Computed values

* Fe2MnSi (Fm-3m): r²SCAN volume 11 Å³/atom [lab value: volume 10.92 Å³/atom (diffraction)]
* C14 HfAl2 (No. 194): PET-OMATPES (a learned potential that was trained on r²SCAN), at its own relaxed structure and not DFT's volume 17 Å³/atom
* filled skutterudite CaFe4Sb12: r²SCAN+rVV10 volume 23 Å³/atom
* orthorhombic silver niobate (No. 57): r²SCANh volume 12 Å³/atom [lab value: volume 12.15 Å³/atom (292 K, diffraction)]
* α-cobalt(II) iodide (No. 164): BEEF-vdW volume 34 Å³/atom
* silver orthoperiodate (No. 167): r²SCAN+D3 volume 13 Å³/atom [lab value: volume 13.63 Å³/atom (diffraction)]
* Ti2InC (No. 194): rVV10 volume 15 Å³/atom
* Li2MoO3(TeO3) (P21/c): HSE volume 12 Å³/atom [lab value: volume 12.17 Å³/atom (293 K, diffraction)]
* zircon-type gadolinium vanadate: HSEsol volume 13 Å³/atom [lab value: volume 13.63 Å³/atom (diffraction)]
* eulytine (bismuth orthosilicate): r²SCAN+D4 volume 14 Å³/atom [lab value: volume 14.32 Å³/atom (diffraction)]
* benitoite-type BaTiSi3O9: revTPSS volume 14 Å³/atom [lab value: volume 13.31 Å³/atom (diffraction)]
* Heusler Ni2VSn (Fm-3m): vdW-DF3-opt2 volume 14 Å³/atom [lab value: volume 13.74 Å³/atom (diffraction)]